First-principles data

Task: estimate the DFT-PBEsol result for the magnesium cadmium gallium oxide MgCdGa4O8 (F-43m).
Answer: bulk modulus 174 GPa

Q: What does SevenNet-l3i5 (machine-learned potential) give for Ga3AlIn2N6 (P31m)?
A: The longitudinal acoustic velocity (polycrystalline average) is 6.598 km s⁻¹, the polycrystalline transverse sound velocity is 3.584 km s⁻¹ and the elastic-constant Debye temperature TD is 508.2 K.

Task: estimate the DFT-PBEsol result for a (0001)-oriented surface of gallium indium oxide GaInO3 (R-3) (14.1 Å thick).
Answer: surface energy 1.2 J m-2

Q: What does DFT (LDA) give for a sheet of Al4In2TeSe3S2 (remark: doubtful)?
A: The electron affinity (EA) is 4.2 eV.

Task: estimate the DFT-PBEsol result for a (11-20)-oriented surface of tantalum niobium carbide Ta2Nb2C3 (R3m) (4.7 Å thick).
Answer: mean density of states in a window of roughly ±0.2 eV centred on EF 0.618 states/eV per atom

Task: estimate the DFT-PBEsol result for a neutral oxygen interstitial defect (O(i)) in alpha-Li3Sb (24-atom supercell).
Answer: greatest distance moved by any host atom 1.066 Å

Q: What does SevenNet-0 (machine-learned potential) give for spinel MgRh2O4 (Fd-3m)?
A: The formation enthalpy is -1.3 eV per atom.

Task: estimate the DFT-PBEsol result for ordered MnS0.5Se0.5(11-20) surface (P3m1) (4.0 Å thick) (remark: not the ground state).
Answer: electron affinity (EA) 4.5 eV

Q: What does PET-OMat-S (machine-learned potential) give for cobalt on a lattice site (Co(Mn)) in Mn (Fm-3m) (substituted fraction x = 1/27)?
A: The substitution energy is -0.1 eV.

Task: estimate the DFT-PBEsol result for RbAg2I3 (Cmcm).
Answer: electron effective mass 0.25 m_0

Q: What does DFT-r2SCAN give for a (010)-oriented surface of hafnium tungsten oxide HfWO4 (Cmmm) (3.5 Å thick)?
A: The work function Φ is 4.8 eV.

Task: estimate the DFT-PBEsol result for a (110)-oriented surface of Ta-Nb-W compound TaNbW3 (I4mm) (9.1 Å thick).
Answer: work function Φ 4.8 eV

Task: estimate the DFT-PBEsol result for the nickel platinum silicide NiPt3Si4 (Pm).
Answer: formation enthalpy -0.7 eV per atom

Task: estimate the DFT-PBEsol result for the Fe-Co compound FeCo5 (P-6m2).
Answer: a-axis length 2.455 Å, c 12.05 Å, D_calc 9.259 g/cm3, mean distance to the closest neighbouring atom 2.437 Å and minimum interatomic distance 2.432 Å

Task: estimate the RPBE result for SnGeSi10 (Pm) (remark: doubtful: it includes the strain energy of another functional's geometry).
Answer: formation enthalpy 0.1 eV per atom

Q: What does DFT-r2SCAN give for a lead-on-indium substitution (Pb(In)) (site 2 of 3) in Th-In compound Th3In5 (Cmcm) (substituted fraction x = 1/20)?
A: The substitution energy is 0.2 eV.

Task: estimate the mBJ result for cubic SrTiO3 (Pm-3m).
Answer: calculated largest gap near EF 2.850 eV and calculated E_gap (HOMO-LUMO) 2.850 eV
When SrTiO3 (Pm-3m) is measured, the band gap is 3.2 eV (powder, photoelectrochemical photocurrent spectrum).

Task: estimate the DFT-r2SCAN result for Cd2 Hg1 S2 Se2 Zn1 (Aem2).
Answer: electron effective mass 0.10 m_0

Task: estimate the SevenNet-l3i5 (machine-learned potential) result for Zr2NbWC4 (P-1).
Answer: volume 12 Å³/atom

Task: estimate the DFT-PBEsol result for neutral indium on the arsenic site (In(As)) in As2 In6 P3 Sb1 (P-4m2) (24-atom supercell) (remark: doubtful).
Answer: total spin magnetic moment of the cell 0.294 μ_B and maximum site-projected spin moment 0.042 μ_B

Q: What does optB88-vdW give for Bi substituting for Ta (next to 3 S and 3 Se) in TaWS2Se2 (P3m1) (1 in 6) (remark: doubtful: it includes the strain energy of another functional's geometry)?
A: The substitution energy is 4.9 eV.

Task: estimate the DFT-r2SCAN result for a neutral Nb-on-P antisite in NbAsP (C2/m) (36-atom cell).
Answer: mean density of states in a window of roughly ±0.4 eV centred on EF 0.193 states/eV per atom

Task: estimate the DFT-PBEsol result for an oxygen-on-nitrogen substitution (O(N)) (next to 6 Nb) in tantalum niobium nitride TaNb2N3 (P-6m2) (8.33% O doping).
Answer: mean density of states in a window of roughly ±0.4 eV centred on EF 0.104 states/eV per atom

Q: What does DFT-PBEsol give for a (001)-oriented surface of Th-Pd compound ThPd (Pnma) (14.5 Å thick)?
A: The mean density of states in a window of roughly ±0.2 eV centred on EF is 0.976 states/eV per atom.